Simulation summary

Ti2MnSe3S3 (Cm) was studied in rVV10, where its net magnetic moment μ equals 0.32 μB/atom.

Within hybrid DFT (HSE06), NaCu3Se2 (R-3m) is found to have a calculated band gap of 0.84 eV.

Within DFT (LDA), a two-dimensional crystal of B2NSb (+2.25% biaxial strain in its plane) is found to have an ionization potential of 4.79 eV.

YbHg2P2 (P-3m1) was studied in MACE-MPA-0 (machine-learned potential), where its lowest q = 0 optical phonon frequency ν_opt (minus sign if imaginary) equals 53.13 cm^-1.

Within hybrid DFT (HSE06), Cd2Zn3Se5 (I-4m2) (+2.4% biaxial strain in the (001) plane) is found to have an atomic volume of 25.8 Å^3/atom.

Within DFT (PBEsol), Co2AlCu (P4mm) is found to have an orbital moment of the most magnetic element of 0.053 μB, an isotropic shear modulus μ (Hill approximation) of 74.90 GPa, a Young's modulus (Voigt–Reuss–Hill average) of 197.2 GPa, an elastic stiffness coefficient c11 of 265.2 GPa, an elastic stiffness coefficient c12 of 113.8 GPa and an elastic stiffness coefficient c13 of 167.1 GPa.

Within DFT (r2SCAN), MgCd2Sc6Pb3 (C2/m) is found to have a formation energy per atom of -0.39 eV per atom.

Within optB88-vdW, NiPdSn2S6 (Cm) (on the lattice of PdPtSn2S6) is found to have a hole effective mass (harmonic mean over directions) of 2.254 m0.

Within hybrid DFT (HSE06), MgAgInSe2S (P1) (P1 order with 50% unlike pairs) is found to have an E − E(Cm ordering) of -12.34 meV per atom.

NbW4V5 (P4/mmm) (on the lattice of NbW4Mo5) was studied in DFT (r2SCAN), where its ⟨dNN⟩ equals 2.725 Å and its mean V-site bond distance (CN = 8) equals 2.746 Å.

Within DFT (PBEsol), InB6N4As3 (Imm2) is found to have a mean density of states in a window of roughly ±0.4 eV centred on EF of 0.092 states/eV per atom.

Within HSE06+D3, C6H11AuCl2S3 (P212121) (+2% uniaxial strain along [001]) is found to have a calculated band gap of 4.65 eV.

Within PET-OMat-S (machine-learned potential), Cd2Hf3O8 (C2/m) (remark: without LO-TO splitting) is found to have a highest phonon wavenumber at q = 0 (without LO–TO splitting) of 649 cm^-1.

Within DFT (r2SCAN), Be2Zn3S3Te2 (R3m) is found to have an average electron effective mass of 0.24 m0.

PtTeO (P4/mmm) was studied in DFT (LDA), where its mean density of states in a window of roughly ±0.4 eV centred on EF equals 0.563 states/eV per atom.

Within HSE06+D3, O (P42/mnm) (at 3 GPa) is found to have a highest spin magnetic moment among all atomic sites of 0.830 μB.

Within LDA (VWN), HoMn2 (Fd-3m) (remark: doubtful) is found to have a highest spin magnetic moment among all atomic sites of 3.745 μB.

Within MACE-MPA-0 (machine-learned potential), Nb2Fe3Co (P63/mmc) is found to have a bulk modulus B of 167 GPa.

BaAgPO4 (P-421m) was studied in vdW-DF-C09 (remark: doubtful: it relaxed to a cell whose proportions differ from the given one's by over 8%), where its formation energy per atom equals -2.09 eV per atom.

As measured, K2SnBr6 (phase not stated) has a formation enthalpy of -1218 kJ/mol (298 K). cubic K2SnBr6 was studied in DFT (r2SCAN), where its formation energy per atom equals -1.47 eV per atom.

Na2ThP2 (P-3m1) was studied in r2SCAN+SOC, where its formation energy per atom equals -1.05 eV per atom.

In4SnTe4 (Pa-3) was studied in DFT (LDA), where its bulk modulus B equals 24 GPa.

In experiments on unstrained SrTiO3 (Pm-3m), the refractive index is 2.3853 (at 640 nm). tetragonal SrTiO3 (I4/mcm) (+0.75% biaxial strain in the (110) plane) was studied in HSE06+BSE, where its binding energy Eb of the lowest-energy direct exciton equals 0.373 eV and its refractive index at 589 nm including excitonic effects equals 2.501.

BaV3O8 (C2/m) (+2% biaxial strain in the (001) plane) was studied in DFT (LDA), where its net magnetic moment μ equals 0.08 μB/atom.

ordered K0.4Na0.6Br (C2/m) was studied in PET-MAD-S 1.6+D3(BJ) (machine-learned potential), where its atomic volume equals 29.9 Å^3/atom.

Within PET-OMat-S (machine-learned potential), Hf6AlGaN (F-43m) is found to have a speed of sound (longitudinal, polycrystalline) of 4.101 km s⁻¹, a polycrystalline transverse sound velocity of 2.047 km s⁻¹ and a Debye temperature derived from elastic moduli of 258.2 K.

Zr2SnSe6 (P-31m) was studied in BEEF-vdW, where its elastic stiffness coefficient c44 equals 2.65 GPa and its Poisson's ratio from the Hill-averaged bulk and shear moduli equals 0.272.

Within TM, AlGaTe2 (Cm) (-3% biaxial strain in the (001) plane) (remark: doubtful) is found to have an average electron effective mass of 0.29 m0.

C9H11ClN2O (P-1) (at 2 GPa) was studied in optB88-vdW (remark: doubtful), where its hole effective mass (harmonic mean over directions) equals 1.700 m0.

KMgBiCl6 (P312) (at 3 GPa) was studied in SCAN0, where its calculated direct band gap equals 5.908 eV.

Within PBEsol+D3(BJ), P2Te3 (C2/m) is found to have a formation energy per atom of 0.10 eV per atom.

As measured, SiO2 (P3221) at ambient pressure has a volume of 12.54 Å³/atom (diffraction). SiO2 (Ama2) (at 12 GPa) was studied in DFT (PBEsol), where its atomic volume equals 11.5 Å^3/atom.